Task: estimate the PET-OMAD-S (machine-learned potential) result for rock-salt SrO (space group Fm-3m) (+2% biaxial strain in the (110) plane).
Answer: energy relative to the unstrained cell 7.292 meV/atom and mean in-plane stress, positive in tension 3.407 GPa

Task: estimate the DFT (PBEsol) result for MgZn3Cd6S2Te8 (space group P1).
Answer: hole mass (harmonic mean over directions) 0.420 m_e

Task: estimate the OFR2 result for tetragonal MoTa6 (space group I4/mmm) (at 3 GPa).
Answer: volume 17.2 Å³ per atom

Task: estimate the DFT (LDA) result for Co4ZnAl3 (space group P4/mmm).
Answer: density of states within about 0.2 eV of the Fermi level 0.329 states/eV per atom

Task: estimate the r²SCAN+SOC result for Hg2PoTe (space group P4/mmm) (+3% uniaxial strain along [110], other dimensions held) (remark: doubtful).
Answer: energy relative to the unstrained cell 5.798 meV/atom

Task: estimate the MACE-MPA-0 (machine-learned potential) result for tetragonal CuSe2Tl (space group P-4m2).
Answer: lowest optical phonon at the zone centre (negative if imaginary) 35.76 cm⁻¹

Q: What does hybrid DFT (HSE06) give for rhombohedral AlBiMg2O6 (space group R3) (+0.8% biaxial strain in the (0001) plane)?
A: The theoretical smallest direct gap is 3.281 eV, the energy relative to the unstrained cell is 1.434 meV/atom and the mean in-plane stress, positive in tension is 2.968 GPa.

Task: estimate the hybrid DFT (HSE06) result for tetragonal C4H12Cl2CoN20 (space group P4nc) (at 8 GPa) (remark: without LO-TO splitting).
Answer: highest zone-center phonon frequency 3641 cm⁻¹

Task: estimate the DFT (r2SCAN) result for trigonal K2O7PbSn2Sr (space group P3) (remark: doubtful).
Answer: hole mass (harmonic mean over directions) 5.738 m_e

Q: What does DFT (r2SCAN) give for monoclinic AlGaZn2 (space group C2/m) (remark: doubtful: the k-mesh, or the interpolation on it, may be too coarse)?
A: The density of states within about 0.2 eV of the Fermi level is 0.264 states/eV per atom and the mean Fermi velocity is 14.75 10⁵ m/s.

Task: estimate the PBEsol+SOC result for trigonal Fe2Ni7 (space group P-31m).
Answer: net magnetic moment 1.06 μB per atom

Task: estimate the SevenNet-l3i5 (machine-learned potential) result for Sr4Ga2C (space group I41/amd).
Answer: lowest optical phonon at the zone centre (negative if imaginary) 38.08 cm⁻¹

Task: estimate the MS0 result for trigonal Hf3Se9TeTi2 (space group P3m1) (at 1.5 GPa).
Answer: density of states within about 0.4 eV of the Fermi level 0.206 states/eV per atom

Q: What does DFT (r2SCAN) give for orthorhombic Ge3Pb4Sn (space group Cmm2)?
A: The longest distance from Sn to its first shell of neighbours is 2.898 Å.

Q: What does DFT (r2SCAN) give for KAuCdS2 (space group P2/c) (-0.5% uniaxial strain along [100])?
A: The volume is 26.1 Å³ per atom.

Task: estimate the HSE06+D3(BJ) result for triclinic C9H5F3MoO3 (space group P1) (at 8 GPa).
Answer: volume 9.1 Å³ per atom
When C9H5F3MoO3 (P1) at ambient pressure is measured, the volume is 12.06 Å³/atom (123 K, diffraction).

Q: What does BLYP give for orthorhombic BaCa3Te4 (space group Cmmm)?
A: The shear modulus (Hill average) is 22.70 GPa, the Young's modulus (Hill average) is 56.51 GPa, the Poisson's ratio (Hill average) is 0.245, the longitudinal speed of sound in a polycrystal is 3.953 km/s and the transverse speed of sound in a polycrystal is 2.298 km/s.

Task: estimate the hybrid DFT (HSE06) result for monoclinic C3MoTaTi (space group C2).
Answer: theoretical band gap 0.00 eV

Task: estimate the DFT (r2SCAN) result for monoclinic AlAs8Ga4In3 (space group Pm) (+2% biaxial strain in the (010) plane, other dimensions held).
Answer: energy relative to the unstrained cell 9.396 meV/atom and mean in-plane stress, positive in tension 2.951 GPa

Q: What does WC give for monoclinic Au4Ba3CdMg3 (space group Cm) (remark: doubtful: it includes the strain energy of another functional's geometry)?
A: The formation energy is -0.61 eV per atom.

Task: estimate the DFT (r2SCAN) result for tetragonal CuRu8 (space group I4/mmm).
Answer: volume 13.4 Å³ per atom

Task: estimate the hybrid DFT (HSE06) result for rhombohedral Al5W (space group R32) (+2% biaxial strain in the (10-10) plane).
Answer: density of states within about 0.2 eV of the Fermi level 0.260 states/eV per atom, energy relative to the unstrained cell 11.11 meV/atom and mean in-plane stress, positive in tension 5.795 GPa

Q: What does PET-OMat-S (machine-learned potential) give for tetragonal AlGaIr12Ta2 (space group I4/mmm)?
A: The shear modulus (Hill average) is 150.5 GPa, the Young's modulus (Hill average) is 384.6 GPa, the elastic constant C11 is 530.7 GPa, the elastic constant C12 is 122.0 GPa, the elastic constant C13 is 220.2 GPa and the elastic constant C33 is 408.3 GPa.

Task: estimate the SevenNet-0 (machine-learned potential) result for PtCoNi (space group P3m1).
Answer: volume 12.8 Å³ per atom